With GGA-PBEsol, we obtain for stannite copper cadmium tin selenide [I-42m] (biaxially strained by -2.4% in the (001) plane) (remark: without LO-TO splitting) a top optical phonon of 230 cm-1. With LAK, we obtain for tetragonal Ti2W2VN5 [I4mm] (at the lattice parameters of Ti2Nb2VN5) a density of states within about 0.2 eV of the Fermi level of 0.458 states/eV per atom. Calculations on rhombohedral CrMnCl3Br3 [R3] with LDA yield a density of states within about 0.2 eV of the Fermi level of 2.273 states/eV per atom, a largest spin moment on one atom of 0.001 μB and a spin polarisation near the Fermi level of 99.62 %. With PET-MAD-S 1.6 (machine-learned potential), we obtain for rhombohedral Li4AgF5 [R-3m] a volume of 9.2 Å³/atom. With MACE-MPA-0 (machine-learned potential), we obtain for tetragonal CrWFe2Ga4Ge4 [I-42m] a volume of 15.3 Å³/atom. Calculations on AuCu2Ti [F-43m] with SevenNet-0 (machine-learned potential) yield an energy of formation of -0.17 eV/atom. With GGA-PBEsol, we obtain for Si3C2Ge [Cm] a volume of 13.0 Å³/atom. Calculations on cubic Ta2MoOs [Fm-3m] (under biaxial strain of +3% in the (001) plane, other dimensions fixed) with GGA-PBE yield a density of states within about 0.2 eV of the Fermi level of 0.276 states/eV per atom, a mean Fermi velocity of 4.760 10⁵ m/s, an energy relative to the unstrained cell of 54.77 meV/atom and a mean in-plane stress, positive in tension of 16.79 GPa. Calculations on Zn4STe3 [Pmm2] with SevenNet-l3i5 (machine-learned potential) yield an energy of formation of -0.53 eV/atom. With GGA-PBE, we obtain for trigonal ordered Hg0.5Zn0.5Se [P3m1] (biaxially strained by +0.8% in the (10-10) plane) a volume of 27.2 Å³/atom. With MACE-MPA-0+D3(BJ) (machine-learned potential), we obtain for beta-gallium oxide [C2/m] (biaxially strained by +1.5% in the (001) plane) a volume of 11.0 Å³/atom. In experiments on unstrained Ga2O3 (C2/m), the volume is 10.44 Å³/atom (273 K, diffraction). Calculations on tetragonal PbSrTi2O6 [P4/mmm] with GGA-PBEsol (remark: doubtful: it includes the strain energy of another functional's geometry) yield an energy of formation of -2.79 eV/atom. With LDA, we obtain for orthorhombic CdMnZnS3 [Imm2] (remark: not the ground state) an energy of formation of -0.59 eV/atom. With GGA-PBE, we obtain for monoclinic ordered InP0.875As0.125 [Cm] (biaxially strained by -2% in the (010) plane) a volume of 26.1 Å³/atom. Calculations on WMoS3Se [Cm] (-0.75% biaxial strain in the (100) plane) with PBE+D3(BJ) (remark: doubtful) yield a mean electron mass of 0.53 m_e. Calculations on Co6TiSiGe5 [P6mm] (at 10 GPa) with LDA yield a volume of 11.5 Å³/atom. Calculations on trigonal ordered WSe1.5Te0.5 [P3m1] (external pressure of 8 GPa) with rev-vdW-DF2 yield a change in volume of -10.84 %. With PBE0, we obtain for trigonal Sc2AlN3 [P-3m1] (ordering with P-3m1 symmetry, 33% of pairs unlike) a calculated band gap of 2.13 eV. With r²SCAN, we obtain for monoclinic ordered Sn0.5Si0.5O2 [P2] an energy of formation of -2.23 eV/atom. Calculations on monoclinic Ti4S4SeTe3 [Pm] with r2SCAN+D3(BJ) yield a density of 4.627 g/cm³, a mean distance to the nearest neighbour of 2.513 Å, a lattice constant a of 6.027 Å, a lattice constant b of 3.449 Å, a lattice constant c of 13.50 Å and a β of the conventional cell of 91.64 °. With GGA-PBEsol, we obtain for WTiSi2 [Pmc21] (+1% biaxial strain in the (001) plane) a lattice constant a of 3.963 Å, a lattice constant b of 4.864 Å, a lattice constant c of 5.934 Å, a density of 8.357 g/cm³, a mean distance to the nearest neighbour of 2.506 Å and a shortest distance from Ti to its first shell of neighbours of 2.520 Å. Calculations on ScInN2 [R-3m] (+2% biaxial strain in the (10-10) plane) with GGA-PBEsol (remark: doubtful) yield an energy relative to the unstrained cell of 10.91 meV/atom. With GGA-PBE, we obtain for tetragonal TaZr2GeO8 [P-4m2] (remark: doubtful) a density of states within about 0.4 eV of the Fermi level of 0.201 states/eV per atom. With PBE+U, we obtain for monoclinic Mn5Re2O12 [C2/m] an energy of formation of -1.99 eV/atom. Calculations on monoclinic Y2HfTiO7 [Cm] (biaxially strained by -2% in the (010) plane) with GGA-PBE yield a lattice constant a of 6.684 Å, a lattice constant b of 9.776 Å, a lattice constant c of 5.338 Å, a density of 5.000 g/cm³, a mean distance to the nearest neighbour of 1.953 Å and a shortest distance from Ti to its first shell of neighbours of 1.790 Å. Calculations on trigonal In2Ga2SSe3 [P3m1] with LDA yield a mean electron mass of 0.08 m_e. Calculations on trigonal Hg3SeTe2 [P3m1] with GGA-PBE (remark: doubtful) yield an elastic constant C13 of 23.40 GPa, an elastic constant C33 of 63.00 GPa and an elastic constant C44 of 11.39 GPa. With GFN1-xTB (tight binding), we obtain for In6AlP5As2 [R3m] (-1.5% biaxial strain in the (0001) plane) an energy relative to the unstrained cell of 4.086 meV/atom and a mean in-plane stress, positive in tension of -1.697 GPa. With GGA-PBEsol, we obtain for monoclinic BiSb3Se4Te2 [Pm] (biaxially strained by +3% in the (001) plane) a calculated band gap of 0.15 eV. With GGA-PBEsol, we obtain for tetragonal Pt2Ag2AlAs [P4mm] a volume of 16.8 Å³/atom. Calculations on rhombohedral GeBi2Te4 [R-3m] (biaxially strained by +1% in the (0001) plane) with rev-vdW-DF2 yield a mean electron mass of 0.12 m_e. Calculations on MnFe6Pt [Cmmm] (at 3 GPa) with GGA-PBE yield a volume of 12.0 Å³/atom.